## monoclinic WTa2S6 (Cm, no. 8), freestanding sheet, 2L
MS2 results
density of electronic states g(E) within roughly 0.2 eV on either side of the Fermi level: 0.527 states/eV per atom

## monoclinic In3Sc2YN6 (C2/m, no. 12)
GGA-PBEsol results
lowest zone-center optical phonon frequency (negative if imaginary): 118.9 cm^-1

## WMoN (I41md), B substituting for N, 25% B
GGA-PBE results
density of electronic states g(E) within roughly 0.4 eV on either side of the Fermi level: 0.495 states/eV per atom

## L12 NiFe3
GGA-PBEsol results
density of electronic states g(E) within roughly 0.4 eV on either side of the Fermi level: 1.433 states/eV per atom
spin polarization ratio near the Fermi energy: 16.49 %
isotropic shear modulus μ (Hill approximation): 102.8 GPa
E_Hill: 258.6 GPa
max. atomic spin moment m_s: 1.783 μB
isotropic Poisson ratio (VRH): 0.259

## FeSi-type RuSi, point defect H(i)^0, supercell size: 32 atoms
optB86b-vdW results
calculated widest band gap in the vicinity of the Fermi level: 0.286 eV
calculated energy of the lowest unoccupied state relative to the highest occupied state: 0.000 eV
observed: undoped RuSi (P213): band gap 0.31 eV (activated resistivity)

## monoclinic AlIn5P2As4 (Pm, no. 6), point defect Te(As) (site 2 of 4), 1 in every 8 substituted
WC results
remark: doubtful: it includes the strain energy of another functional's geometry
substitutional energy: 0.53 eV

## spinel Si3N4
r2SCAN0 results
calculated E_g: 5.87 eV
observed: band gap 4.8 eV (cubic spinel, powder, soft X-ray absorption and emission spectroscopy)

## In3GaSe3S (P3m1), neutral Se-on-S antisite, 32-atom cell
HSE06@PBE results
calculated widest band gap in the vicinity of the Fermi level: 1.027 eV
calculated energy of the lowest unoccupied state relative to the highest occupied state: 1.027 eV

## Hg2ZnS3 (Imm2)
GGA-PBE results
V/N: 24.4 Å3/atom

## AlB2-type YB2(11-20), 8.2 Å thick layer
GGA-PBEsol results
density of electronic states g(E) within roughly 0.2 eV on either side of the Fermi level: 0.365 states/eV per atom

## trigonal AlGaInAs3 (P3m1, no. 156), point defect Mg(In), 1 in every 4 substituted
r²SCAN results
lattice parameter a: 4.076 Å
lattice constant c: 10.18 Å
⟨d⟩ from the doped site to its 4 NNs: 2.551 Å
change in cell volume per atom: -0.910 %

## orthorhombic ordered Ge0.5Si0.5O2(1 1 0) (C2221, no. 20), 10.0 Å thick layer
vdW-DF-cx results
calculated E_g: 3.87 eV

## orthorhombic In3PAsSb(1 0 0) (Imm2, no. 44), 6.5 Å thick layer
GGA-PBEsol results
E_vac − E_CBM: 4.62 eV

## monoclinic Mo3WS6Te2 (Pm, no. 6)
PBE+D3(BJ) results
calculated E_g: 0.23 eV

## orthorhombic GaIn2P3(0 1 0) (Imm2, no. 44), 6.1 Å thick layer
GGA-PBEsol results
average nearest-neighbor distance ⟨d_NN⟩: 2.441 Å
film thickness measured between the outermost atomic centers: 4.327 Å
closest atom–atom distance: 2.405 Å

## orthorhombic ordered Ta0.25Nb0.75N (Pmm2, no. 25)
LDA results
remark: doubtful
isotropic shear modulus μ (Hill approximation): 251.5 GPa
E_Hill: 611.8 GPa
isotropic Poisson ratio (VRH): 0.216

## tetragonal TiPbCaSrO6 (I-4, no. 82)
PBEsol+U results
remark: doubtful: it includes the strain energy of another functional's geometry
energy relative to the composition-weighted average of Sr2PbTiO6 and Ca2PbTiO6 in their I4/m forms: -0.590 meV per atom

## monoclinic Ti2ZrHfO8 (Pm, no. 6), point defect V(O)^0 (site 1 of 8), 24-atom cell, chemical potentials of the pure elements
GGA-PBEsol results
energy of formation: 5.01 eV

## In2GaAs3 (P3m1)
GGA-PBEsol results
V/N: 26.4 Å3/atom

## orthorhombic AgAu(0 1 0) (Pmmn, no. 59), 12.1 Å thick layer
revPBE results
work function: 4.43 eV

## CuPt-type In0.5Al0.5P
GGA-PBE results
V/N: 23.5 Å3/atom

## ferroelectric NbLiO3 (R3c, no. 161), point defect F(i)^0, 40-atom cell, chemical potentials of the pure elements
LDA results
energy of formation: 0.19 eV

## rhombohedral CdLiO2(11-20) (R-3m, no. 166), 9.6 Å thick layer
vdW-DF-C09 results
density of electronic states g(E) within roughly 0.2 eV on either side of the Fermi level: 0.875 states/eV per atom

## InGa3P4 (Cm)
WC results
m_e*: 0.10 mₑ